Calculated properties

NiAu (P4/nmm), at 8 GPa by DFT (PBEsol) => net spin moment 0.2 μB/atom
triclinic HgGaBr4 (P-1, #2) by B1WC => calculated smallest direct gap 3.591 eV
RbIn4I5 (I4/m) by PET-OMAD-S (machine-learned potential) => mean atomic volume 41 Å^3/atom
rhombohedral Sb2Se2Te (R-3m, #166), +1.5% shear deformation between [11-20] and [0001] by HSE06+D3 => calculated electronic band gap 0.9 eV
rock-salt MgSe (Fm-3m), +2.4% uniaxial strain along [001], other dimensions held by HSE06 hybrid DFT => calculated smallest direct gap 3.307 eV; vs expt.: unstrained MgSe (zinc blende, F-43m): band gap 4.05 eV (300 K)
Ca2Rh3As (R-3m), -1% biaxial strain in the (0001) plane by HSE06 hybrid DFT => calculated electronic band gap 0.0 eV
tetragonal LaHgSbO (P4/nmm, #129), with the lattice vectors of LaHgAsO by r2SCAN meta-GGA => density of states N(E) averaged over approximately E_F ± 0.2 eV 0.039 states/eV per atom
trigonal MgRu2ZnGa2 (P-3m1, #164) by HSE06 hybrid DFT => elastic stiffness constant C33 251.4 GPa, elastic stiffness constant C44 28.87 GPa, polycrystalline Poisson's ratio ν (Hill average) 0.363, longitudinal sound speed in the polycrystalline material 4.981 km s⁻¹, transverse sound velocity v_t of the polycrystalline aggregate 2.311 km s⁻¹, elastic-constant Debye temperature T_D 319.3 K
trigonal Pt4S3Se5 (P3m1, #156), (0001) in-plane biaxial strain of +3% by LDA (VWN) => density of states N(E) averaged over approximately E_F ± 0.4 eV 0.273 states/eV per atom
monoclinic AuGeTe4 (C2/m, #12), (010) in-plane biaxial strain of +2.4%, no out-of-plane cell relaxation by r2SCAN meta-GGA (remark: without LO-TO splitting) => highest-frequency Γ mode without LO–TO splitting 160 1/cm
NiAs-type ScTe (P63/mmc, #194), uniaxial strain ∥ [1-100]: +2% by PET-MAD-S 1.6 (machine-learned potential) => mean atomic volume 26 Å^3/atom
rhombohedral Pb3Zn2S5 (R3m, #160) by optB88-vdW => mean atomic volume 26 Å^3/atom
tetragonal BaMgAlSn2 (I-4m2, #119) by r2SCAN meta-GGA => min. optical phonon freq. at Γ (imag. as negative) 45.22 1/cm
cubic LiBeZrAu (F-43m, #216) by SCAN+rVV10 => heat of formation -0.5 eV/atom
orthorhombic Ba4Mg2AgAuSn4 (Imm2, #44) by PET-OMat-S (machine-learned potential) => bulk modulus K 30 GPa
monoclinic Sb3GaSe2S2Te2 (Cm, #8) by PET-OMat-S+D3(BJ) (machine-learned potential) (remark: without LO-TO splitting) => highest-frequency Γ mode without LO–TO splitting 262 1/cm
Ca2InGaN2 (P4mm) by HSE06 hybrid DFT => calculated electronic band gap 0.0 eV
rhombohedral CdSnS2 (R-3m, #166), with the lattice vectors of PbSnS2 by PET-OMat-S (machine-learned potential) (remark: without LO-TO splitting) => highest-frequency Γ mode without LO–TO splitting 193 1/cm
orthorhombic CsKZnSiTe4 (I222, #23) by ωB97X => mean atomic volume 36 Å^3/atom
monoclinic Ti2InN (C2/m, #12) by HSE06 hybrid DFT => density of states N(E) averaged over approximately E_F ± 0.4 eV 0.370 states/eV per atom
monoclinic Hf2Ti2CN (Pm, #6) by OFR2 (remark: doubtful: it includes the strain energy of another functional's geometry) => heat of formation -1.1 eV/atom
hexagonal ScPtGa (P-6m2, #187) by HSE06 hybrid DFT => density of states N(E) averaged over approximately E_F ± 0.2 eV 0.445 states/eV per atom, ⟨v_F⟩ 5.348 10⁵ m/s, Voigt–Reuss–Hill shear modulus 44.00 GPa, modulus of elasticity (Hill average) 117.3 GPa, elastic stiffness constant C11 250.9 GPa, elastic stiffness constant C12 154.3 GPa
ferroelectric LiNbO3, uniaxial strain ∥ [0001]: +2.4% by optPBE-vdW => mean atomic volume 11 Å^3/atom; vs expt.: unstrained LiNbO3 (R3c): volume 10.62 Å³/atom (300 K, diffraction)
tetragonal Cu2STe (I-42d, #122) by DFT-LDA (remark: doubtful: it relaxed to a cell whose proportions differ from the given one's by over 8%) => elastic stiffness constant C11 86.53 GPa, elastic stiffness constant C12 77.26 GPa, elastic stiffness constant C13 93.72 GPa, elastic stiffness constant C33 109.9 GPa, elastic stiffness constant C44 14.41 GPa